First-principles data

crystal  symmetry  case  method  result  experimental value
CoAg2Al  P3m1  +1.5% uniaxial strain along [11-20]  EAM (force field)  volume 15.6 Å³ per atom  -
ordered Mg0.5Zn0.5O  R-3m  +0.8% biaxial strain in the (0001) plane  DFT-PBE  computed smallest direct gap 2.938 eV  Mg0.5Zn0.5O (alloy, P63mc): band gap 4.5 eV (film)
Co3Pd2  I4/mmm  spins ferromagnetic  DFT-PBEsol  formation energy 0.07 eV per atom  -
NiMn  P4/mmm  -  DFT-PBEsol  density 8.601 g/cm³; mean distance to the nearest neighbour 2.479 Å; lattice constant a 2.479 Å; lattice constant c 3.571 Å; mean distance from the Ni site to its 12 nearest neighbours 2.494 Å  a = 2.61, c = 3.49 Å (diffraction)